DFT (r2SCAN) gives Mo substituting for Ti (site 3 of 3) in Ti3PtSi4 (Pm) (1 in 12) a lattice parameter along the a axis of 4.899 angstrom, a lattice constant b of 3.727 angstrom, a lattice parameter c of 6.429 angstrom, an average of the 7 shortest interatomic distances from the doping site of 2.598 angstrom and a volumetric strain based on volume per atom of -0.411 %.
DFT (r2SCAN) predicts that SnSTe (R3m) has a lattice parameter along the a axis of 7.899 angstrom and a lattice parameter c of 19.16 angstrom.
DFT (r2SCAN) predicts that the (10-10) surface of Y6RuGa2 (P-62m) (20.0 Å film) has an average nearest-neighbor distance ⟨dNN⟩ of 2.985 angstrom, an extent of the slab's atomic coordinates along the surface normal of 18.72 angstrom and a shortest interatomic distance of 2.870 angstrom.
AM05 predicts that HfRhAs (Pnma) has an electronic density of states near the Fermi level (within about 0.4 eV) of 0.265 states/eV per atom.
BLYP gives LaZnAl (C2/m) a calculated energy gap of 0.00 eV.
r2SCAN+rVV10 predicts that ordered WSe0.75Te1.25 (Cm) has an E_form of -0.26 eV/atom.
PBEsol+DMFT predicts that the Mn_Nb defect in monoclinic AlNbO4 (1 in every 6 substituted) has a highest long-lived on-site d-electron moment in the paramagnetic (PM) phase of 2.377 μB and a maximum instantaneous local moment of a d shell of 2.742 μB.
DFT (r2SCAN) predicts that a (1 1 0)-oriented LaSb surface (P4/mmm) (17.5 Å thick layer) (remark: doubtful) has a work function Φ of 3.40 eV.
TASK gives ordered Hf0.75Ti0.25S0.5Se1.5 (C2) a hole effective mass mh* harmonically averaged over directions of 0.296 m_0.
DFT (PBEsol) predicts that the Sn_P defect in ordered AlP0.8Sb0.2 (I-4) (1 in every 16 substituted) has a net spin magnetization integrated over the cell of 0.994 μB and a largest local spin magnetic moment μ_spin of 0.135 μB.
DFT (PBEsol) predicts that Na6AsBi (P-6m2) has an atomic volume of 27.7 Å³ per atom.
DFT (r2SCAN) predicts that the Ge_Ga defect (next to 5 Ga) in CePdGa6 (P4/mmm) (1 in every 24 substituted) (remark: doubtful) has a substitution energy E_sub of -0.39 eV.
r2SCAN+SOC predicts that a (1 0 1)-oriented Mg3RhAg2 surface (P4/mmm) (9.1 Å thick layer) has a work function Φ of 3.76 eV.
DFT (PBEsol) predicts that CrPt4PdP (P4/mmm) has an electronic density of states near the Fermi level (within about 0.4 eV) of 0.707 states/eV per atom, a spin polarization near the Fermi level of 74.05 % and a largest local spin magnetic moment μ_spin of 3.031 μB.
PBEsol+DMFT gives FeAs4 (C2/m) a highest long-lived on-site d-electron moment in the paramagnetic (PM) phase of 0.062 μB and a maximum instantaneous local moment of a d shell of 1.508 μB.
DFT-LDA gives the Al_Cu× defect (next to 3 Al, 6 Cu and 3 Ni) in NiCu2Al2 (R3m) (supercell size: 35 atoms, reference: pure elements) (remark: doubtful: it includes the strain energy of another functional's geometry) a formation energy of -0.99 eV.
DFT (PBEsol) gives the (11-20) surface of K4ZnSb2 (R-3m) (11.9 Å film) a surface formation energy of 0.26 J m⁻².
r2SCAN+rVV10 gives Au substituting for Mn in Na2PbMnCl6 (R3) (1 in 4) a net spin magnetization integrated over the cell of 16 μB and a largest local spin magnetic moment μ_spin of 4.559 μB.
optB88-vdW gives a sheet of PtInF6 (C2/m) (2 layers) a work function Φ of 6.76 eV.
DFT (r2SCAN) predicts that Zn3SSeTe (Imm2) has a calculated minimum direct band gap of 1.609 eV.
DFT (r2SCAN) predicts that a (10-11)-oriented In2Sn7 surface (P-31m) (8.5 Å thick layer) has an electronic density of states near the Fermi level (within about 0.2 eV) of 0.429 states/eV per atom.
AK13 predicts that C substituting for N (site 2 of 4) in Ga6AlN7 (I-4m2) (14.3% C) (remark: doubtful: the moment doesn't fit the electron count, so bands are partly filled on this k-mesh) has a net spin magnetization integrated over the cell of 0.714 μB and a largest local spin magnetic moment μ_spin of 0.380 μB.
DFT (r2SCAN) predicts that a (0001)-oriented TaCo3 surface (P63/mmc) (8.2 Å thick layer) has an electronic density of states near the Fermi level (within about 0.2 eV) of 0.776 states/eV per atom, a spin polarization near the Fermi level of -60.39 % and a largest local spin magnetic moment μ_spin of 1.408 μB.
PBEsol+DMFT predicts that Ta5Mo (Cmmm) has a highest long-lived on-site d-electron moment in the paramagnetic (PM) phase of 0.085 μB, a maximum instantaneous local moment of a d shell of 1.721 μB and a QP mass enhancement of 1.012.
hybrid DFT (HSE06) predicts that RbAgZnS2 (Cmme) has a calculated width of the largest electronic gap close to EF of 2.897 eV and a calculated ε(lowest unoccupied) − ε(highest occupied) of 2.897 eV. Measurements on RbAgZnS2 (alloy, I4/mmm) find a band gap of 2.05 eV (UV-vis diffuse reflectance).
hybrid DFT (HSE06) gives a (1 0 0)-oriented ScMnPt2 surface (I4/mmm) (4.1 Å thick layer) (remark: doubtful: it includes the strain energy of another functional's geometry) a surface formation energy of 1.53 J m⁻².
HSE12s predicts that a slab cut parallel to the (001) plane of ordered Cd0.5Hg0.5Te (approximately 12 Å thick, indexed in the ordered unit cell, with Se on the outermost Te sites) has a calculated energy gap of 1.35 eV.
DFT (PBEsol) gives CdZn4SSe4 (I-4m2) an atomic volume of 22.7 Å³ per atom.
LDA+SOC gives a (10-10)-oriented Ti3Pd4In2 surface (P-3m1) (7.7 Å thick layer) a total magnetic moment per atom of 0.10 μB per atom.
DFT (r2SCAN) predicts that Nb3MoIr6Co6 (Imm2) has an atomic volume of 13.7 Å³ per atom.
DFT (PBEsol) gives Ti3MoCo2 (Cmmm) an E_form of -0.33 eV/atom.
r2SCAN+SOC predicts that Ga3Al5N7As (Cm) has an electronic density of states near the Fermi level (within about 0.4 eV) of 0.026 states/eV per atom.